Computed values

Q: What does PET-OMat-S (machine-learned potential) give for Ni6FeMn (No. 123)?
A: The B0 is 171 GPa.

Task: estimate the HSE03 result for ZrTiO4 (C2/m).
Answer: calculated Eg^dir 4.858 eV
Experimentally, ZrTiO4 (alloy, Pbcn) has a band gap of 3.65 eV (diffuse reflectance at room temperature).

Q: What does DFT (PBE) give for Al3PAs2 (P3m1)?
A: The polycrystalline shear wave velocity is 3.626 km s⁻¹ and the Debye temperature ΘD from the average sound velocity is 424.1 K.

Task: estimate the PBE+rVV10L result for zinc-blende NbN (F-43m).
Answer: atomic volume 13.7 Å3/atom
When NbN (Fm-3m) is measured, the volume is 10.57 Å³/atom (diffraction).

Q: What does SevenNet-0+D3(BJ) (machine-learned potential) give for MgZn3O4 (P1) (Cm order with 42% unlike pairs)?
A: The relative energy E_rel (reference: Pm ordering) is -0.238 meV per atom.

Task: estimate the DFT (PBE) result for VCuLa2O6 (No. 123).
Answer: DOS within ~0.2 eV of EF 0.350 states/eV per atom, spin polarization near EF 54.79 % and maximum local spin moment 0.707 μB

Task: estimate the SCAN result for yttrium oxide (No. 132) (remark: doubtful: it includes the strain energy of another functional's geometry).
Answer: formation enthalpy -3.62 eV per atom
In experiments on Y2O3 (cubic, Ia-3), the formation enthalpy is -455.4 kcal/mol (298 K).

Q: What does RPBE give for TaSi (No. 225)?
A: The atomic volume is 17.4 Å3/atom.

Q: What does DFT (PBEsol) give for Ge4S2SeTe (Cm) (+3% uniaxial strain along [001])?
A: The d_max from Ge to its first coordination shell is 3.077 Å and the mean ε_trans is -1.830 %.

Q: What does MS2 give for BVO4 (No. 82)?
A: The calculated band gap is 3.22 eV.

Task: estimate the GFN1-xTB (tight binding) result for SnSi6Ge7 (No. 5) (-0.5% biaxial strain in the (100) plane).
Answer: calculated Eg^dir 0.724 eV

Q: What does DFT (PBE) give for Nb2TaP3 (No. 139) (remark: doubtful: it includes the strain energy of another functional's geometry)?
A: The formation enthalpy is -0.58 eV per atom.

Q: What does HSE06@PBE give for tungsten trioxide (No. 129) (-1.5% biaxial strain in the (001) plane)?
A: The calculated Eg^dir is 2.236 eV.
In experiments on unstrained WO3 (P21/c), the smallest direct gap is 3.5 eV (direct optical gap, photoelectrochemical).

Task: estimate the DFT (PBE) result for Ru2LaRbO6 (No. 123) (on the lattice of KLaRu2O6).
Answer: net magnetization 0.09 μB/atom

Q: What does DFT (PBEsol) give for Al5C3N (No. 186)?
A: The formation enthalpy is -0.38 eV per atom.

Q: What does PET-OMat-S (machine-learned potential) give for anti-CdCl2-type Cs2O (R-3m) (at 1.5 GPa)?
A: The atomic volume is 32.1 Å3/atom.
Measurements on Cs2O (R-3m) at ambient pressure find a volume of 33.10 Å³/atom (diffraction).